Calculated properties

HfCo4Al8 (space group I4/mmm) | MACE-MPA-0 (machine-learned potential) | Hill-averaged shear modulus G_H: 83.91 GPa | Young's modulus E in the Hill approximation: 209.7 GPa | c11: 298.3 GPa | c12: 68.27 GPa | c13: 57.07 GPa | c33: 295.0 GPa
Fe5Rh4Co (space group P4/m) | DFT-PBEsol | density of electronic states g(E) within roughly 0.2 eV on either side of the Fermi level: 0.941 states/eV per atom | spin polarization around the Fermi energy: -74.81 % | maximum site-projected spin moment: 3.185 Bohr magnetons
K2SnBr6 (space group Fm-3m), at 2 gigapascals | DFT (LDA) (remark: without LO-TO splitting) | highest Γ-point phonon frequency: 235 cm^-1
MnFe3 (space group R-3m), +0.5% biaxial strain parallel to (11-20) | DFT-PBEsol | c-axis length: 2.412 angstrom | crystallographic density D_x: 8.442 g/cm^3 | average nearest-neighbor distance ⟨d_NN⟩: 2.412 angstrom | minimum distance from Mn to its nearest neighbors: 2.412 angstrom | longest Mn–X distance (X = first-shell neighbor): 2.435 angstrom | out-of-plane strain normal to (11-20): -0.368 %
PbZn5SeTe5 (space group P3m1) | PET-MAD-S 1.6 (machine-learned potential) | minimum optical phonon frequency ω_min at the Γ point (imaginary modes negative): -27.12 cm^-1
ordered Hf0.4Zr0.6O2 (space group I4/mmm), -1.5% (001) biaxial strain, out-of-plane dimension fixed | DFT-PBE | electron band mass: 0.81 m₀
rock-salt ScS (space group Fm-3m), -0.75% biaxial strain parallel to (110) | PET-OMAD-S (machine-learned potential) | minimum optical phonon frequency ω_min at the Γ point (imaginary modes negative): 332.5 cm^-1
FePt3 (space group P4/mmm), at 4.5 gigapascals | SevenNet-0 (machine-learned potential) | volume: 14.4 Å³ per atom; vs measured: FePt3 (Pm-3m) at ambient pressure: volume = 14.42 Å³/atom (diffraction)
CaCdCl4, sheet, +3% uniaxial strain in its plane, at right angles to a shortest lattice vector, other dimensions held | DFT (r2SCAN) | valence band maximum below the vacuum level: 8.41 eV
Hf2ZrTiO8 (space group I-4), +2.4% biaxial strain in the (100) plane | DFT-PBEsol (remark: doubtful) | reciprocal of the direction-averaged inverse hole effective mass: 1.977 m₀
antifluorite Rb2Te (space group Fm-3m) | r2SCAN+rVV10 | volume: 51.0 Å³ per atom
ZrTaNb4N6 (space group C2/m) | PET-OMat-S (machine-learned potential) | volume: 11.2 Å³ per atom
Pb6SSe3Te2 (space group Pm), [001] axis strained uniaxially by -3% | DFT-PBEsol | elastic strain energy: 3.653 meV atom⁻¹ | uniaxial stress (+ tensile, − compressive): -1.274 GPa
TiSnS3Se (space group P3m1) | MS2 (remark: doubtful: the gap is so narrow that the bands may be inverted) | reciprocal of the direction-averaged inverse hole effective mass: 0.200 m₀
AuBiTe2 (space group P3m1) | DFT-PBE | density of electronic states g(E) within roughly 0.2 eV on either side of the Fermi level: 0.288 states/eV per atom | average electron speed at the Fermi level: 4.222 10⁵ m/s
Li2O (space group Pn-3m) | DFT-PBE | crystallographic density D_x: 1.371 g/cm^3 | average nearest-neighbor distance ⟨d_NN⟩: 1.805 angstrom | length of lattice vector a: 4.168 angstrom | mean Li-site bond distance (CN = 2): 1.805 angstrom; vs measured: Li2O (Fm-3m): density = 2.013 g/cm³ (given as specific gravity)
LiGa3 (space group Pm-3m) | DFT (r2SCAN) | Hill-averaged Poisson ratio: 0.307 | polycrystalline longitudinal sound velocity: 4.047 km/s | transverse sound velocity v_t of the polycrystalline aggregate: 2.136 km/s | Debye temperature derived from elastic moduli: 281.2 K
CsCl-type LiAu | PET-OMat-S (machine-learned potential) | ΔH_f: -0.55 eV per atom
ordered FeSn0.5Si0.5 (space group P-6m2), at 3 gigapascals | DFT-PBEsol | relative volume variation: -1.771 %
ordered Ge0.25Si0.75 (space group P-4m2), +1% biaxial strain parallel to (100) | PET-MAD-S 1.6 (machine-learned potential) | volume: 21.1 Å³ per atom
GeBiSbTe4, sheet, +3% uniaxial strain along a shortest lattice vector | WC (remark: doubtful) | valence band maximum below the vacuum level: 5.18 eV
ordered GeS0.25Te0.75 (space group Pm), +2.25% (001) biaxial strain, out-of-plane dimension fixed | HSE06@PBE | calculated direct band gap: 0.833 eV
Sc3LaN (space group Pm-3m) | DFT (LDA) | length of lattice vector a: 4.538 angstrom | crystallographic density D_x: 5.112 g/cm^3 | average nearest-neighbor distance ⟨d_NN⟩: 2.457 angstrom
TiPdSi2 (space group Pmc21), +3% biaxial strain parallel to (001) | PET-OMat-S (machine-learned potential) | elastic strain energy: 14.13 meV atom⁻¹ | mean in-plane stress σ_∥ (positive = tensile): 4.774 GPa